{"compound": "tetragonal Ba4P2O", "space_group": "I4/mmm", "method": "the RPA on formation and cohesion (on r²SCAN's orbitals)", "cohesive energy in the random-phase approximation [eV per atom]": 3.99, "ΔE_f^RPA [eV per atom]": -1.65}
{"compound": "monoclinic rubidium magnesium sulfide (Rb2Mg2S3)", "space_group": "C2/m", "method": "r²SCAN+rVV10", "total magnetic moment per atom [μB per atom]": 0.0}
{"compound": "orthorhombic barium chromium fluoride (BaCrF5)", "space_group": "P2_12_12_1", "system": "(001) surface", "method": "r²SCAN+U", "surface energy γ [J/m2]": 0.4}
{"compound": "monoclinic zirconium tungsten oxide (ZrWO4)", "space_group": "P2/c", "system": "(221) surface", "method": "r2SCAN", "remark": "perhaps lowered by a distortion", "surface energy γ [J/m2]": 0.8}
{"compound": "orthorhombic yttrium gallium telluride (YGaTe3)", "space_group": "Cmc2_1", "method": "r²SCAN+rVV10", "G-modulus [GPa]": 13, "Young's modulus [GPa]": 33}
{"compound": "C14 ZrFe2", "space_group": "P63/mmc", "system": "(21-30) surface", "method": "r2SCAN", "electron work function [eV]": 3.8}
{"compound": "antiperovskite trisodium oxybromide", "system": "(110) surface", "method": "r2SCAN", "surface energy γ [J/m2]": 0.6}
{"compound": "AgAlS2", "space_group": "P3m1", "experimental value": "volume 18.14 Å³/atom (diffraction)", "method": "r2SCAN", "volume per atom [A^3/atom]": 18}
{"compound": "tetragonal GeSi3", "space_group": "P-4m2", "method": "HSE06", "calculated band gap [eV]": 0.9}
{"compound": "perovskite potassium vanadium trifluoride", "space_group": "Pm-3m", "method": "a test of r²SCAN+U's magnetic order (no splitting calculated)", "remark": "not an altermagnet", "HSE06-calculated average altermagnetic (AM) splitting of opposite-spin bands [eV]": 0.000}
{"compound": "tetragonal lithium protactinium oxide (Li3PaO4)", "space_group": "I4/mmm", "method": "r2SCAN", "ΔE_f [eV per atom]": -2.9}
{"compound": "monoclinic sodium yttrium zirconium sulfide (NaYZrS4)", "space_group": "P2/m", "method": "r2SCAN", "volume per atom [A^3/atom]": 24}
{"compound": "rhombohedral Sb8Se3", "space_group": "R-3m", "method": "HSE06", "calculated band gap [eV]": 0.0}
{"compound": "monoclinic aluminum(III) oxide", "space_group": "Cc", "system": "(010) surface", "method": "r2SCAN", "E_vac − E_VBM [eV]": 7.9}
{"compound": "cubic Au-Zr-Al compound Au2ZrAl", "space_group": "Fm-3m", "system": "(110) surface", "method": "r2SCAN", "surface energy γ [J/m2]": 1.4}
{"compound": "CaMoO3", "space_group": "Pnma", "system": "(121) surface", "method": "r2SCAN", "surface energy γ [J/m2]": 1.4}
{"compound": "millerite (nickel sulphide)", "experimental value": "formation enthalpy -82 kJ/mol (millerite, 298.15 K)", "method": "r2SCAN", "ΔE_f [eV per atom]": -0.5}
{"compound": "tetragonal Mn-Al compound MnAl3", "space_group": "I4/mmm", "system": "(111) surface", "method": "r2SCAN", "surface energy γ [J/m2]": 1.1}
{"compound": "hexagonal Th-Fe-Co compound ThFe4Co", "space_group": "P-6m2", "method": "r2SCAN", "total magnetic moment per atom [μB per atom]": 1.8}
{"compound": "trigonal Sn3Te2S", "space_group": "P-3m1", "method": "r²SCAN+rVV10", "total magnetic moment per atom [μB per atom]": 0.0}
{"compound": "rhombohedral strontium scandium oxide (Sr3Sc4O9)", "space_group": "R3", "method": "r2SCAN", "r2SCAN high-frequency relative permittivity": 4.01}
{"compound": "orthorhombic strontium copper fluoride (Sr2CuF6)", "space_group": "Cmce", "method": "r²SCAN+U+rVV10", "remark": "the magnetic order is undecided", "largest local moment [μ_B]": 0.79, "μ_0M [T]": 0.09, "energy gain of the FM state over the most stable alternative spin configuration [meV per magnetic atom]": 0.0}
{"compound": "monoclinic Mn-Al compound Mn4Al5", "space_group": "C2/m", "system": "double counting: fixed, bands: r2scan, kelvin: 600", "method": "r²SCAN+DMFT at 600 K with a fixed double counting", "percentage of magnetic-ion-derived states at the poorer edge of the DMFT gap E_g, reported as 0 if E_g is zero or set by a wide band [%]": 0.00}
{"compound": "hexagonal lanthanum rhodium silicide (La2RhSi3)", "space_group": "P6/mmm", "method": "r2SCAN", "total magnetic moment per atom [μB per atom]": 0.0}
{"compound": "monoclinic Ti3O13P3", "space_group": "P2_1/m", "method": "r²SCAN+U", "ΔE_f [eV per atom]": -2.9}
{"compound": "Ti2Ni", "space_group": "Fd-3m", "method": "r2SCAN", "ρ_calc [g cm⁻³]": 5.78, "energy above the convex hull of competing phases [meV/atom]": -10, "cohesion energy [eV per atom]": 4.95, "total DOS at the Fermi energy [per eV per atom]": 1.07}
{"compound": "KNaSe3", "space_group": "Cmc21", "system": "(221) surface", "method": "r2SCAN", "surface energy γ [J/m2]": 0.2}
{"compound": "tetragonal In2GeS", "space_group": "I-42d", "system": "(102) surface", "method": "r²SCAN+rVV10", "surface energy γ [J/m2]": 0.7}
{"compound": "CaCo2Ga3", "space_group": "Cmcm", "method": "r2SCAN", "volume per atom [A^3/atom]": 16}
{"compound": "monoclinic iron cobalt germanide (Fe5Co4Ge)", "space_group": "C2/m", "method": "r2SCAN", "B_0 [GPa]": 185}
{"compound": "wolframite-type manganese(II) molybdate", "experimental value": "MnMoO4 (C2/m): volume 14.23 Å³/atom (diffraction)", "method": "HSE06", "volume per atom [A^3/atom]": 11}
{"compound": "MgCu2-type Ni2Sc", "system": "(311) surface, spin-restricted", "method": "r2SCAN", "electron work function [eV]": 3.9}